crystal, symmetry, theory, isotropic shear modulus [GPa], isotropic Young's modulus [GPa], isotropic Poisson's ratio, elastic stiffness coefficient c11 [GPa], elastic stiffness coefficient c12 [GPa], elastic stiffness coefficient c13 [GPa], expt.
α-calcium, -, RPBE, 8.29, 21.2, 0.279, 21.0, 13.5, 13.5, "shear modulus = 7.35 GPa, Young's modulus = 19.52 GPa (fcc (A1), 348 K), Poisson's ratio = 0.31 (fcc, polycrystal), C11 = 22.8 GPa (single crystal), C12 = 16 GPa (single crystal)"
CaCu5-type LaNi5, P6/mmm, B3LYP, 46.0, 122, 0.325, 182, 108, 68.3, "shear modulus = 59.2 GPa (ultrasound), Young's modulus = 162.8 GPa (0 K, resonant ultrasound), Poisson's ratio = 0.31 (ultrasound), C11 = 190 GPa (hexagonal), C12 = 96.9 GPa (hexagonal), C13 = 84.8 GPa (hexagonal)"
Sr(NO3)2 (strontium nitrate), "Pa-3, cubic", optB86b-vdW, 14.0, 37.2, 0.331, 47.7, 31.2, 31.2, "shear modulus = 13.8 GPa (298 K, Hill average of single-crystal elastic constants), Young's modulus = 30.9 GPa (293 K, Hill average of single-crystal elastic constants), Poisson's ratio = 0.347 (293 K, Hill average of single-crystal elastic constants), C11 = 42.55 GPa (cubic, single crystal, 293 K), C12 = 29.46 GPa (298 K)"
Ca2N (dicalcium nitride), "R-3m, rhombohedral", r²SCAN+rVV10, 16.3, 42.6, 0.310, 108, 29.7, 5.9, -
eskolaite (chromium(III) oxide), -, revPBE, 98.9, 254, 0.284, 300, 120, 154, "shear modulus = 123.2 GPa (eskolaite, single crystal, 298 K, isotropic average), Young's modulus = 314 GPa (experimental value quoted through Pina et al.), Poisson's ratio = 0.276 (α-Al2O3 type (trigonal), single crystal, 293 K, Hill average, ultrasonic pulse), C11 = 374 GPa (single crystal), C12 = 148 GPa (single crystal), C13 = 175 GPa (eskolaite, 298 K)"
perovskite potassium zinc fluoride, -, MS2, 38.2, 99.2, 0.299, 139, 54.3, 54.3, "shear modulus = 39.2 GPa (Voigt average of measured elastic constants), Poisson's ratio = 0.289 (cubic perovskite, 295 K, Hill average of measured single-crystal elastic constants, ultrasonic pulse), C11 = 134.5 GPa, C12 = 52.7 GPa"
EuB6 (europium hexaboride), "Pm-3m, cubic", HSEsol, 117, 282, 0.204, 459, 9.4, 9.4, "C11 = 415 GPa (single crystal, 200 K, ultrasonic), C12 = 42 GPa (single crystal, 200 K, ultrasonic)"
half-Heusler BiGdPd, -, r²SCAN+D3, 42.6, 110, 0.293, 146, 60.4, 60.4, "Young's modulus = 102 GPa (half-Heusler, polycrystal, PEM)"